| Formula | Symmetry | System | Method | Computed widest gap near the Fermi level [eV] | Computed gap between filled and empty levels [eV] | measured |
|---|---|---|---|---|---|---|
| ordered Sn0.25Si0.25Ge0.5 | P-4m2, No. 115 | Ga incorporated on the Sn sublattice (Ga_Sn), 12.5% Ga | mBJ | 0.572 | 0.000 | - |
| ordered LiTa0.5Nb0.5O3 | R3, No. 146 | - | HSEsol | 5.067 | 5.067 | - |
| AgCuS (silver copper sulfide) | Cmcm, No. 63 | Mn incorporated on the Cu sublattice (Mn_Cu), under +1.5% of biaxial strain in the (001) plane, 1 in 8 | GGA-PBE | 0.295 | 0.295 | undoped AgCuS (room-temperature orthorhombic (beta), Cmc21): band gap = 1.25 eV (powder, 300 K, diffuse reflectance) |
| AlInN3Sc | P3m1, No. 156 | neutral Al-on-In antisite defect (Al_In), 24-atom cell | HSE | 2.792 | 2.792 | - |
| ordered YSc0.5In0.5N2 | I-4m2, No. 119 | Si incorporated on the N sublattice (Si_N) (next to 1 In, 2 Sc and 3 Y), 1 in 16 | r²SCAN0 | 0.558 | 0.000 | - |
| ordered Mg0.5Zn0.5S0.25Se0.75 | P3m1, No. 156 | Al incorporated on the Zn sublattice (Al_Zn) (next to 4 Se), 25% Al | HSE | 1.545 | 0.000 | - |
| MgSiO3 (magnesium metasilicate) | C2/m, No. 12 | neutral vacancy on the O sublattice (V_O) (next to 1 Si), 30-atom cell | SCAN | 3.887 | 3.887 | undoped MgSiO3 (enstatite, Pbca): band gap = 8.8 eV (300 K, normal-incidence specular reflectance) |
| ordered ScIn0.5Ga0.5O3 | R3, No. 146 | - | GGA-PBEsol | 3.754 | 3.754 | - |
| Pb6SSe3Te2 | P3m1, No. 156 | neutral S-on-Se antisite defect (S_Se) (site 1 of 3), 48-atom cell | DFT-LDA | 0.223 | 0.223 | - |
| Li4Br3Cl | Pm-3m | - | HSE06@PBE | 6.332 | 6.332 | - |
| ordered Cs0.25K0.75I0.25Br0.75 | Pm-3m, No. 221 | - | PBE0 | 5.923 | 5.923 | - |
| PbF2 (lead fluoride) | Fm-3m, No. 225 | - | PBE0@PBE | 6.450 | 6.450 | band gap = 5.0 eV (CaF2 type, approximate) |
| ZnGa2Se4 | I-4 | Ge substituting for Ga (site 2 of 2), under +3% of biaxial strain in the (001) plane, 25% Ge | GGA-PBE | 0.554 | 0.000 | undoped ZnGa2Se4 (defect chalcopyrite, I-4): band gap = 2.2 eV (298 K, approximate) |
| ordered Ga0.5Al0.5N | Pm, No. 6 | - | GGA-PBE | 1.889 | 1.889 | - |
| LaSi2NbO8 | I-4m2 | - | GGA-PBEsol | 2.370 | 2.370 | - |
| LaO9Ta3 | C2/m, No. 12 | - | vdW-DF2 | 2.329 | 2.329 | LaO9Ta3 (perovskite): band gap = 3.87 eV |